Simulation summary

cubic perovskite SrNbO3 (Pm-3m) by PBE -> unit-cell parameter a 4.061 Å, density 5.665 g/cm^3, mean nearest-neighbor separation 2.199 Å, shortest center-to-vertex distance in the Sr coordination polyhedron 2.872 Å, d_max from Sr to its first coordination shell 2.872 Å; vs experimental value: a = 4.023 Å (cubic perovskite)
Fe12Pt3Pd (I4/mmm), uniaxially strained by -1% along [001] by PBEsol -> unit-cell parameter a 5.203 Å, unit-cell parameter c 14.59 Å, density 11.45 g/cm^3, mean nearest-neighbor separation 2.586 Å, shortest center-to-vertex distance in the Fe coordination polyhedron 2.583 Å, d_max from Fe to its first coordination shell 2.602 Å
tetrataenite (FeNi), (001) in-plane biaxial strain of +1% by PBEsol -> unit-cell parameter a 2.498 Å, unit-cell parameter c 3.489 Å, density 8.736 g/cm^3, mean nearest-neighbor separation 2.482 Å, shortest center-to-vertex distance in the Fe coordination polyhedron 2.482 Å, d_max from Fe to its first coordination shell 2.498 Å; vs experimental value: unstrained FeNi (tetrataenite, P4/mmm): a = 2.533, c = 3.582 Å (X-ray diffraction), density 8.275 g/cm³ (calculated from cell)
Nb2CAs MAX phase, (0001) in-plane biaxial strain of -0.75% by r2SCAN -> unit-cell parameter a 3.319 Å, unit-cell parameter c 11.95 Å, density 7.948 g/cm^3, mean nearest-neighbor separation 2.335 Å, shortest center-to-vertex distance in the As coordination polyhedron 2.670 Å, d_max from As to its first coordination shell 2.670 Å; vs experimental value: unstrained Nb2CAs (MAX phase, P63/mmc): a = 3.31, c = 11.9 Å; unstrained Nb2CAs (P63/mmc): density 8.05 g/cm³
GeSi3 (P2/m), -1% uniaxial strain along [100] by PBE -> unit-cell parameter a 6.380 Å, cell parameter along the b axis 3.914 Å, unit-cell parameter c 6.760 Å, density 3.087 g/cm^3, mean nearest-neighbor separation 2.373 Å, shortest center-to-vertex distance in the Si coordination polyhedron 2.341 Å
Pt3GeSi (Cmcm), (001) in-plane biaxial strain of -2% by r2SCAN -> unit-cell parameter a 3.200 Å, cell parameter along the b axis 12.06 Å, unit-cell parameter c 7.916 Å, density 14.91 g/cm^3, mean nearest-neighbor separation 2.503 Å, shortest center-to-vertex distance in the Ge coordination polyhedron 2.529 Å
iron platinum (FePt) (P-6m2), under an applied pressure of 8 GPa by PBEsol -> unit-cell parameter a 2.666 Å, unit-cell parameter c 4.247 Å, density 15.94 g/cm^3, mean nearest-neighbor separation 2.623 Å, ⟨dNN⟩ (Fe site, 12-fold coordination) 2.644 Å; vs experimental value: FePt (P4/mmm) at ambient pressure: density 15.5 g/cm³ (equiatomic permanent-magnet alloy)
MgZnO2 (R-3m), R-3m order with 50% unlike pairs by PBE -> unit-cell parameter a 3.042 Å, unit-cell parameter c 29.62 Å, density 5.108 g/cm^3, mean nearest-neighbor separation 2.134 Å
Zr2Mo2C3Si (P63mc), uniaxially strained by -2% along [0001] by r2SCAN -> unit-cell parameter a 3.225 Å, unit-cell parameter c 22.69 Å, density 7.124 g/cm^3, mean nearest-neighbor separation 2.259 Å, shortest center-to-vertex distance in the Si coordination polyhedron 2.557 Å, d_max from Si to its first coordination shell 2.787 Å
α-mercurous molybdate, uniaxially strained by +0.8% along [001] by r²SCAN+rVV10 -> unit-cell parameter a 8.706 Å, cell parameter along the b axis 11.54 Å, unit-cell parameter c 4.935 Å, density 8.257 g/cm^3, mean nearest-neighbor separation 1.913 Å, shortest center-to-vertex distance in the O coordination polyhedron 1.748 Å
Mg4Zn3O7 (R-3m), uniaxially strained by +0.75% along [0001] by PBEsol -> unit-cell parameter a 2.998 Å, unit-cell parameter c 51.55 Å, density 5.034 g/cm^3, mean nearest-neighbor separation 2.112 Å, shortest center-to-vertex distance in the O coordination polyhedron 2.101 Å, d_max from O to its first coordination shell 2.143 Å
MnP-type nickel monosilicide (Pnma) by PBE -> unit-cell parameter a 5.200 Å, cell parameter along the b axis 3.334 Å, unit-cell parameter c 5.639 Å, density 5.895 g/cm^3, mean nearest-neighbor separation 2.289 Å, minimum Ni–neighbor distance d_min 2.289 Å; vs experimental value: a = 5.173, b = 3.338, c = 5.605 Å (diffraction, on the paper's own axes), density 5.97 g/cm³ (orthorhombic, calculated from X-ray lattice constants)